With GGA-PBEsol, we obtain for silica in P6$_{3}$22 a calculated minimum vertical band gap of 5.593 eV. Experimentally, SiO2 (P42/mnm) has an optical gap of 8.75 eV (single crystal, 290 K, optical absorption threshold).

Calculations on Cr$_{3}$As$_{2}$O$_{8}$ in P$\bar{1}$ (lattice parameters set to Cu$_{3}$As$_{2}$O$_{8}$ values) with r²SCAN yield a magnetic moment per atom of 0.9 Bohr magnetons per atom.

Calculations on Rb$_{2}$CaMgSb$_{2}$ in P$\bar{4}$m2 (+1% [001] uniaxial strain, lateral dimensions fixed) with r²SCAN yield an electron effective mass of 0.19 m₀.

Calculations on CsSrCO$_{3}$F in P$\bar{6}$m2 with GGA-PBEsol (remark: doubtful) yield a m$_{h}$* (harmonic average over directions) of 2.020 m₀.

Calculations on ZnHfO3 in I4/mcm with r²SCAN yield a calculated minimum vertical band gap of 1.181 eV.

With GGA-PBEsol, we obtain for paramontroseite vanadium dioxide (under biaxial strain of -1.6% in the (010) plane) an electronic density of states near the Fermi level (within about 0.4 eV) of 0.515 states/eV per atom, a DOS spin polarization near E$_{F}$ of 84.60 %, a max. atomic spin moment m$_{s}$ of 0.765 Bohr magnetons, an energy relative to the unstrained structure of 2.876 meV per atom and an average in-plane stress (σ$_{xx}$ + σ$_{yy}$)/2 (tensile > 0) of -2.792 GPa.

With r²SCAN+D3(BJ), we obtain for C$_{26}$H$_{12}$Br$_{4}$GaS$_{14}$ in P2$_{1}$/m (under biaxial strain of +1.6% in the (001) plane) a mean atomic volume of 16 Å3/atom. When unstrained C26H12Br4GaS14 (P21/m) is measured, the volume is 16.26 Å³/atom (298 K, diffraction).

Calculations on Pd$_{7}$PbP$_{2}$ in I4/mmm (under biaxial strain of +2.4% in the (001) plane) with PET-OMat-S (machine-learned potential) yield an energy relative to the unstrained structure of 11.76 meV per atom and an average in-plane stress (σ$_{xx}$ + σ$_{yy}$)/2 (tensile > 0) of 4.663 GPa.

With HISS, we obtain for Ta$_{2}$CrCu in P4/mmm a mean atomic volume of 15 Å3/atom.

Calculations on indium fluoride in Pm$\bar{3}$m (lattice parameters set to ScF$_{3}$ values) with GGA-PBEsol (remark: without LO-TO splitting) yield a highest optical phonon frequency at Γ of 662 1/cm.

With r²SCAN+SOC, we obtain for Ba5SrLa2In8 in I4/mmm (+2% biaxial strain in the (100) plane) an electronic density of states near the Fermi level (within about 0.4 eV) of 0.648 states/eV per atom.

With LDA (VWN), we obtain for RuAu7 in Fm-3m an electronic density of states near the Fermi level (within about 0.2 eV) of 0.917 states/eV per atom.

Calculations on Zr2HfSn2Se10 in P3m1 with r²SCAN+rVV10 yield an electron effective mass of 0.46 m₀.

Calculations on δ-AuSn in P6$_{3}$/mmc (under biaxial strain of -2% in the (0001) plane) with r²SCAN yield a unit-cell parameter a of 4.273 Å, a c lattice constant of 5.679 Å, a calculated density of 11.67 g/cm^3, a mean nearest-neighbor separation of 2.843 Å, a shortest Au–X distance (X in the first shell) of 2.840 Å and a strain component in the direction normal to (0001) of 1.652 %. In experiments on unstrained AuSn (hP4, P63/mmc), a = 4.322, c = 5.523 Å. In experiments on unstrained AuSn (δ, NiAs type, P63/mmc), the density is 11.74 g/cm³.

Calculations on BaNiSe2O8 in R-3 with MS0 yield a formation enthalpy of -1.4 eV/atom.

Calculations on VFeCoPt in Pmmm with GGA-PBEsol (remark: doubtful) yield a lowest optical phonon frequency at Γ (imaginary shown as negative) of 115.6 1/cm.